According to r²SCAN+rVV10, Ce-alloyed polar Pca2₁ ZrO<sub>2</sub> with Ce on 6.25% of cation sites ((111) film at +3% biaxial strain, one quasi-random Zr30Ce2O64 cell) (remark: not checked against measurements) has a lattice constant a of 5.357 Å, a lattice constant b of 5.156 Å and a c of 5.159 Å.
At the DFT (r2SCAN) level, polar orthorhombic (Pca2_1) Hf<sub>0.5</sub>Zr<sub>0.5</sub>O<sub>2</sub>, W on 12.5% of cation sites, compensating cation vacancies on 6.25% of cation sites (stress-free, one quasi-random Zr14Hf12W4O64 cell) (remark: not checked against measurements; the polar phase is strongly distorted) shows a lattice constant a of 5.444 Å, a lattice constant b of 4.995 Å and a c of 5.113 Å.
According to RPBE, PtTe (R-3m) (remark: without dispersion, so weakly bound layers or chains may lie too far apart) has a unit-cell parameter a referred to hexagonal axes of 4.042 Å and a c<sub>hex</sub> of 21.382 Å.
At the DFT (LDA) level, wurtzite Al<sub>0.75</sub>Sc<sub>0.25</sub>N doped with O (6.25% of anion sites), charge-compensated by cation vacancies (2.08% of cation sites) ((0001) film at -1% biaxial strain, one quasi-random Al35Sc12N45O3 cell) (remark: not checked against measurements) shows a lattice constant a of 3.171 Å and a c of 4.998 Å.
According to r²SCAN+rVV10, Mg/Si co-doped zinc-blende GaN (12.5% Mg and 12.5% Si, as fractions of cation sites) (stress-free, one quasi-random Ga36Mg6Si6N48 cell) (remark: not checked against measurements) has a lattice constant a of 4.468 Å.
According to DFT (LDA), Mg/Hf co-substituted wurtzite GaN with cation-site fractions of 8.33% Mg and 8.33% Hf ((0001) film at +2% biaxial strain, one quasi-random Ga40Mg4Hf4N48 cell) (remark: not checked against measurements) has a lattice constant a of 3.267 Å and a c of 5.083 Å.
At the r²SCAN+rVV10 level, La-doped layered hexagonal Ga<sub>0.75</sub>Sc<sub>0.25</sub>N (4.17% of cation sites, layers held flat) (stress-free, one quasi-random Ga34Sc12La2N48 cell) (remark: not checked against measurements) shows a lattice constant a of 3.451 Å and a c of 4.637 Å.
At the r²SCAN+rVV10 level, layered hexagonal (held flat) GaN with Mg on 16.7% of the cation sites and Hf on 16.7% of the cation sites (stress-free, one quasi-random Ga32Mg8Hf8N48 cell) (remark: not checked against measurements) shows a lattice constant a of 3.428 Å and a c of 4.572 Å.
According to DFT (r2SCAN), Pt<sub>3</sub>Y<sub>5</sub> (P6<sub>3</sub>/mcm) has an a of 8.451 Å and a lattice constant c of 6.190 Å.
According to DFT (r2SCAN), polar orthorhombic ZrO<sub>2</sub> (S.G. 29, Pca21), 1.56% O site vacancies, uncompensated ((001) film at -2% biaxial strain, Zr32O63 cell) (remark: not checked against measurements) has a lattice constant a of 5.178 Å, a lattice constant b of 4.971 Å and a c of 5.158 Å.
According to DFT (LDA), wurtzite Al<sub>0.75</sub>Sc<sub>0.25</sub>N with 8.33% B on the cation sublattice (stress-free, one quasi-random Al32Sc12B4N48 cell) (remark: not checked against measurements) has a lattice constant a of 3.186 Å and a c of 4.903 Å.
At the DFT (r2SCAN) level, zinc blende GaN with In on 41.7% of the cation sites (stress-free, one quasi-random Ga28In20N48 cell) (remark: not checked against measurements) shows a lattice constant a of 4.704 Å.
At the DFT (PBEsol) level, perovskite SrTiO<sub>3</sub> with 1 Sr replaced by La and 1 Ti by Al in a supercell of 4 formula units (lowest arrangement found, (001) film at -3% biaxial strain, space group P2, pseudocubic axes a ≤ b) (remark: not checked against measurements; for one orientation of the dopants) shows an a of 3.744 Å, a lattice parameter b of 3.744 Å, a lattice constant c of 3.973 Å, a V per formula unit of 55.69 Å^3 and an avg. ∠M–X–M (X = anion linking MX₆ octahedra) of 168.8 degrees.
According to r²SCAN+rVV10, wurtzite AlN with B on 16.7% of the cation sites and Y on 16.7% of the cation sites (stress-free, one quasi-random Al32B8Y8N48 cell) (remark: not checked against measurements) has a lattice constant a of 3.218 Å and a c of 4.868 Å.
At the DFT (r2SCAN) level, Sn<sub>2</sub>RhCa (Cmcm) (axes a < c < b) shows an a of 4.362 Å, a lattice parameter b of 10.895 Å and a lattice constant c of 7.482 Å. Experimentally, it has a = 4.341, b = 10.817, c = 7.488 Å (X-ray diffraction, on the paper's own axes).
According to DFT (r2SCAN), GaN in the flat-layer P6_3/mmc-type hexagonal structure (planarity imposed), with Mg on 4.17% and Si on 4.17% of cation sites (stress-free, one quasi-random Ga44Mg2Si2N48 cell) (remark: not checked against measurements) has a lattice constant a of 3.303 Å and a c of 4.697 Å.